Q: What does r2SCAN meta-GGA give for Er3Rh3Ga8 (Immm)?
A: The minimum over directions of the phonon-limited resistivity ρ at 300 K (r2SCAN, with SOC correction if any) is 47.61 μΩ cm.

Task: estimate the r²SCAN+rVV10 result for As2P3Se9 (P2_1/c).
Answer: total magnetic moment per atom 0.00 μB/atom

Task: estimate the r²SCAN+U result for Na2Ni3O5 (P-1) (temperature: 300) (remark: without scattering by electrons or spins).
Answer: phonon thermal conductivity κ_ph in the direction where it is highest, from the Boltzmann equation with r2SCAN+U at 300 K 4.49 W m⁻¹ K⁻¹, average κ_L at 300 K without isotope scattering (r2SCAN+U, phonon BTE) 3.86 W m⁻¹ K⁻¹, a-axis lattice thermal conductivity κ_lat at 300 K (r2SCAN+U, phonon BTE) 3.89 W m⁻¹ K⁻¹, κ_lat,b (300 K, BTE, r²SCAN+U) 3.86 W m⁻¹ K⁻¹ and phonon thermal conductivity in the c direction at 300 K from the BTE with r2SCAN+U force constants 3.86 W m⁻¹ K⁻¹

Q: What does HSE06+D3 give for GeAs2Se4 (R-3m)?
A: The formation enthalpy is -0.13 eV atom⁻¹.

Q: What does r²SCAN+rVV10 give for PbSn4Te5 (I4/mmm)?
A: The formation enthalpy is -0.33 eV atom⁻¹.

Q: What does HSE06 hybrid DFT give for Zn3MnS4 (P3m1)?
A: The calculated E_g (direct) is 3.40 eV.

Q: What does r2SCAN meta-GGA give for LiMg3Pb2 (Pn-3m)?
A: The resistivity ρ at 300 K is 35.7 μΩ cm.

Task: estimate the r2SCAN meta-GGA result for ZnSiSb2 (I-42d).
Answer: V/N 27.5 Å³ per atom

Task: estimate the r2SCAN meta-GGA result for La2Zr3Si4(001) (P2_1/c).
Answer: γ_surf 1.45 J/m2

Task: estimate the r2SCAN meta-GGA result for YAu2Zn3 (P6/mmm).
Answer: total magnetic moment per atom 0.00 μB/atom

Task: estimate the r2SCAN meta-GGA result for Er2Pd3Ga5(041) (Cmc2_1).
Answer: γ_surf 1.27 J/m2

Q: What does r²SCAN's bands fitted to HSE06's (with spin-orbit coupling) give for ZnGeAsP (Cc) (temperature: 600, bands: hse06, carriers: electrons, doping: 19)?
A: The HSE06 band gap of the underlying bands, including spin–orbit coupling is 1.57 eV.

Q: What does r2SCAN meta-GGA give for Zn2OS (I-42d)?
A: The K_0 is 108 GPa.

Task: estimate the r2SCAN meta-GGA result for Ba2EuCu3O7 (Pmmm).
Answer: modulus of elasticity in shear 64 GPa and elastic modulus (E) 163 GPa

Task: estimate the r2SCAN meta-GGA result for Sr2ZnIn3 (Cm).
Answer: formation enthalpy -0.54 eV atom⁻¹

Q: What does HSE06 hybrid DFT give for AgHg2AlSe4 (I-4)?
A: The total magnetic moment per atom is 0.00 μB/atom.

Task: estimate the Boltzmann equation in r²SCAN, with O's mass set to 64 result for CoPt3O6 (Cmmm) (temperature: 300, mass of: O, mass: 64.0) (remark: without scattering by spins).
Answer: κ_l,avg (300 K, BTE, r2SCAN, mass of one element modified) 16.75 W m⁻¹ K⁻¹, phonon thermal conductivity κ_ph in the highest-κ direction at 300 K, from the Boltzmann equation with r2SCAN and a modified mass for one element 22.27 W m⁻¹ K⁻¹, κ_lat along the lowest-conductivity axis (T = 300 K, BTE, r²SCAN, mass of one atomic species changed) 12.22 W m⁻¹ K⁻¹, lattice thermal conductivity anisotropy κ_max/κ_min at 300 K with one element's mass changed (BTE, r2SCAN) 1.82, direction-averaged κ_L at 300 K without isotope scattering (r2SCAN phonon BTE, modified atomic mass for one element) 16.84 W m⁻¹ K⁻¹ and a-axis lattice thermal conductivity κ_lat at 300 K with mass substitution on one element (r2SCAN, phonon BTE) 15.74 W m⁻¹ K⁻¹

Q: What does rev-vdW-DF2 give for NbSe5 (C2/m) (no spin)?
A: The V/N is 23.5 Å³ per atom.

Task: estimate the r2SCAN meta-GGA result for MgInGaO4(211) (P4_122) (remark: may be polar).
Answer: γ_surf 1.60 J/m2

Q: What does r2SCAN meta-GGA give for the (001) surface of Sc2V3O8 (C2/m)?
A: The work function is 3.71 eV.

Q: What does r2SCAN meta-GGA give for TmPd2Si(211) (Pnma)?
A: The γ_surf is 1.51 J/m2.

Task: estimate the r2SCAN meta-GGA result for Heusler Ru2CrSn.
Answer: formation enthalpy -0.14 eV atom⁻¹

Q: What does HSE06 hybrid DFT give for LiGaSe2 (I-42d)?
A: The calculated band gap E_g is 3.17 eV.
Measurements on LiGaSe2 (I-42d) find a band gap of 3.4 eV (powder, optical band gap).

Q: What does r²SCAN+rVV10 give for NaPb4S5 (Immm)?
A: The V/N is 24.9 Å³ per atom.

Task: estimate the r²SCAN, of the electrons alone, at long wavelengths result for KC2O2N5 (P21/c).
Answer: optical anisotropy Δn 0.495 and optical refractive index 1.635

Task: estimate the r2SCAN meta-GGA result for Li5NbO5 (C2/m).
Answer: calculated band gap E_g 3.59 eV

Task: estimate the r2SCAN meta-GGA result for ZrCr2 (Cmcm).
Answer: modulus of elasticity in shear 47 GPa and elastic modulus (E) 118 GPa

Q: What does r²SCAN+rVV10 give for Na3SbS3(301) (P2_13)?
A: The γ_surf is 0.45 J/m2.

Task: estimate the r²SCAN+D4, for the best-conducting or the mean polarisation result for 1T-TiSe2.
Answer: ħω at interband Im ε = 1 (best-conducting or mean polarization) 0.38 eV

Q: What does DFT (PBEsol) give for CrB-type VB(130)?
A: The work function is 4.73 eV.

Task: estimate the DD-r²SCANH with spin-orbit coupling result for CsLiCdTe2 (I-4m2).
Answer: calculated band gap E_g 2.77 eV

Task: estimate the HSE06 with spin-orbit coupling result for K2AuP (Cmcm).
Answer: E_inv (HSE06, negative for inverted bands) 1.42 eV, HSE06+SOC band gap 1.40 eV and topological gap (HSE06) 0.00 eV